DFT results

Compound; Space group; Theory; Remark; Result; lab value
Li6O2ClI; P4/mmm; MACE-MPA-0 (machine-learned potential); -; "modulus of rigidity (Hill average) 29.53 GPa; E_VRH 72.38 GPa; elastic tensor component C11 78.02 GPa; elastic tensor component C12 35.98 GPa; elastic tensor component C13 28.70 GPa; elastic tensor component C33 58.85 GPa"; -
Ge3Hf3N8; P-6; PET-OMAD-S (machine-learned potential); -; "modulus of rigidity (Hill average) 37.29 GPa; E_VRH 102.8 GPa; elastic tensor component C11 183.8 GPa; elastic tensor component C12 129.6 GPa; elastic tensor component C13 90.20 GPa; elastic tensor component C33 284.4 GPa"; -
wurtzite InN; P63mc; PBE; -; "modulus of rigidity (Hill average) 53.00 GPa; E_VRH 138.8 GPa; elastic tensor component C11 199.3 GPa; elastic tensor component C12 92.67 GPa; elastic tensor component C13 75.40 GPa; elastic tensor component C33 205.4 GPa"; "C12 104 GPa (298 K); InN (P63mc): C11 225 GPa (film, grazing-incidence inelastic x-ray scattering), C13 108 GPa (film, grazing-incidence inelastic x-ray scattering), C33 265 GPa (film, grazing-incidence inelastic x-ray scattering)"
PdRb2C2; P-3m1; PBEsol; -; "modulus of rigidity (Hill average) 14.88 GPa; E_VRH 39.12 GPa; elastic tensor component C11 35.96 GPa; elastic tensor component C12 17.38 GPa; elastic tensor component C13 10.21 GPa"; -
Mo4TaCN4; P-6m2; PET-OMAD-S (machine-learned potential); -; "modulus of rigidity (Hill average) 161.8 GPa; E_VRH 417.2 GPa; elastic tensor component C11 527.1 GPa; elastic tensor component C12 201.2 GPa; elastic tensor component C13 220.7 GPa; elastic tensor component C33 651.8 GPa"; -
BAs; P-6m2; rev-vdW-DF2; -; "modulus of rigidity (Hill average) 38.89 GPa; E_VRH 96.02 GPa; elastic tensor component C11 336.0 GPa; elastic tensor component C12 97.93 GPa; elastic tensor component C13 -0.16 GPa"; "BAs (cubic, F-43m): Young's modulus 388 GPa (single crystal); BAs (zinc blende, F-43m): shear modulus 128 GPa (single crystal, from measured elastic constants)"
AlGa2NP2; Imm2; PET-OMat-S (machine-learned potential); -; "modulus of rigidity (Hill average) 60.55 GPa; E_VRH 150.5 GPa; Poisson's ratio ν_H in the Hill approximation 0.242; empirically predicted hardness H_V 9.144 GPa; longitudinal sound velocity v_l (polycrystalline) 6.741 km/s; S-wave velocity of the polycrystalline material 3.931 km/s"; -
MgGeN2; P3m1; PBEsol; -; "modulus of rigidity (Hill average) 71.68 GPa; E_VRH 183.5 GPa; elastic tensor component C11 251.5 GPa; elastic tensor component C12 98.04 GPa; elastic tensor component C13 68.02 GPa"; -
TiSiO4; Cmmm; SevenNet-l3i5 (machine-learned potential); -; "modulus of rigidity (Hill average) 134.2 GPa; E_VRH 335.2 GPa; Poisson's ratio ν_H in the Hill approximation 0.249; longitudinal sound velocity v_l (polycrystalline) 9.834 km/s; S-wave velocity of the polycrystalline material 5.687 km/s; Debye temperature derived from elastic moduli 892.6 K"; -
fluorite-type NiSi2; -; PET-OMat-S (machine-learned potential); -; "modulus of rigidity (Hill average) 39.30 GPa; E_VRH 107.9 GPa; elastic tensor component C11 178.3 GPa; elastic tensor component C12 122.8 GPa; elastic tensor component C44 49.60 GPa; Poisson's ratio ν_H in the Hill approximation 0.373"; -
Al3NAs2; I-4m2; r2SCAN; -; "modulus of rigidity (Hill average) 55.85 GPa; E_VRH 141.4 GPa; elastic tensor component C11 195.1 GPa; elastic tensor component C12 50.43 GPa; elastic tensor component C13 74.35 GPa"; -
ZnHgSTe; P3m1; PBEsol; -; "modulus of rigidity (Hill average) 14.07 GPa; E_VRH 38.58 GPa; elastic tensor component C11 63.17 GPa; elastic tensor component C12 40.54 GPa; elastic tensor component C13 36.67 GPa; elastic tensor component C33 101.5 GPa"; -
Zn2Cd2S3Se; P3m1; MACE-MPA-0 (machine-learned potential); -; "modulus of rigidity (Hill average) 19.92 GPa; E_VRH 53.30 GPa; elastic tensor component C11 80.95 GPa; elastic tensor component C12 43.68 GPa; elastic tensor component C13 34.62 GPa; elastic tensor component C33 107.3 GPa"; -
Pb2SSe; P2/m; PBEsol; -; "modulus of rigidity (Hill average) 31.40 GPa; E_VRH 79.54 GPa; Poisson's ratio ν_H in the Hill approximation 0.266; longitudinal sound velocity v_l (polycrystalline) 3.496 km/s; S-wave velocity of the polycrystalline material 1.972 km/s; Debye temperature derived from elastic moduli 217.7 K"; -
Sr3Mn2O8; R-3m; PET-OMat-S (machine-learned potential); -; "modulus of rigidity (Hill average) 32.22 GPa; E_VRH 85.00 GPa; elastic tensor component C11 111.7 GPa; elastic tensor component C12 51.39 GPa; elastic tensor component C13 55.29 GPa; elastic tensor component C33 171.9 GPa"; -
HgTa3; Pm-3m; PET-OMAD-S (machine-learned potential); doubtful: the cell is unstable against strain in DFT; "modulus of rigidity (Hill average) 42.38 GPa; E_VRH 118.0 GPa; elastic tensor component C11 194.7 GPa; elastic tensor component C12 175.3 GPa; elastic tensor component C44 99.56 GPa; Poisson's ratio ν_H in the Hill approximation 0.392"; -